Computed values

Within GGA-PBEsol, ScAlN₂ (R3̄m) (pressurized to 16 GPa) is found to have a static dielectric constant κ of 26.5.
Within GGA-PBEsol, Cd₂Mg₃S₃Se₂ (R3m) is found to have a static dielectric constant κ of 8.2.
Within GGA-PBEsol, hexagonal actinium sesquioxide (P3̄m1) (pressurized to 8 GPa) is found to have a static dielectric constant κ of 19.6.
Within GGA-PBEsol, Ga₄Se₅S (Cm) (remark: doubtful) is found to have a static dielectric constant κ of 10.2.
TiSi₃C₄ (Pmm2) (biaxial ε∥ = -0.5%, (001) plane) was studied in GGA-PBEsol, where its static dielectric constant κ equals 15.0.
Within GGA-PBEsol, Rb₂SrCd₂S₄ (C2/m) is found to have a static dielectric constant κ of 10.6.
Within GGA-PBEsol, ScSi₂NbO₈ (I4̄) is found to have a static dielectric constant κ of 18.0.
Ba₂CaH₆ (Fm3̄m) was studied in r2SCAN+D3(BJ), where its static dielectric constant κ equals 45.2.
Within r²SCAN, YC₃O₆H₃ (R3m) is found to have a static dielectric constant κ of 7.3.
BeMgCd₂Te₄ (P4̄2m) (biaxial ε∥ = -0.8%, (001) plane) was studied in r²SCAN, where its static dielectric constant κ equals 9.4.
indium gallium zinc oxide (R3m) (uniaxial strain ∥ [112̄0]: -4.5%, transverse dimensions constant) was studied in GGA-PBEsol (remark: doubtful), where its static dielectric constant κ equals 10.7.
RbLiZnS₂ (C2/c) was studied in GGA-PBEsol, where its static dielectric constant κ equals 9.4.
Within r²SCAN, Zr₃SiO₈ (I4̄2m) is found to have a static dielectric constant κ of 21.1.
Within PBEsol+D3(BJ), Ba₂BeN₂ (I4/mmm) (-1.5% uniaxial strain parallel to [100]) (remark: doubtful) is found to have a static dielectric constant κ of 37.2.
Within GGA-PBEsol, Na₃Ir₃Se₅S (Cm) (remark: doubtful) is found to have a static dielectric constant κ of 16.0.
Within GGA-PBEsol, chalcopyrite CuBSe₂ (biaxial ε∥ = +1.5%, (001) plane) (remark: doubtful) is found to have a static dielectric constant κ of 10.9.
Within GGA-PBEsol, ScGaAlN₃ (I4mm) (remark: doubtful) is found to have a static dielectric constant κ of 63.6.
YSbO₃ (R3m) was studied in r²SCAN, where its static dielectric constant κ equals 8.2.
Within GGA-PBEsol, NbSbP₂O₁₀ (P4mm) (biaxial ε∥ = -0.8%, (001) plane) is found to have a static dielectric constant κ of 11.9.
Within r²SCAN, Ga3VO7 (R3m) (+1% biaxial strain in the (11-20) plane) is found to have a static dielectric constant κ of 10.0.
Within GGA-PBEsol, NaScTe₂ (P3̄m1) (remark: doubtful) is found to have a static dielectric constant κ of 20.0.
FrAu2CuSe2 (C2/m) was studied in GGA-PBEsol, where its static dielectric constant κ equals 8.8.
MgHgS2 (R-3m) (+1% biaxial strain in the (0001) plane) was studied in r²SCAN, where its static dielectric constant κ equals 8.1.
Ca₃MgO₄ (Cmmm) (+0.8% uniaxial strain parallel to [001]) was studied in r²SCAN, where its static dielectric constant κ equals 18.4. Measurements on Ca3MgO4 (alloy, Fm-3m) find a static permittivity of 10 (film, 15 nm, capacitance-voltage).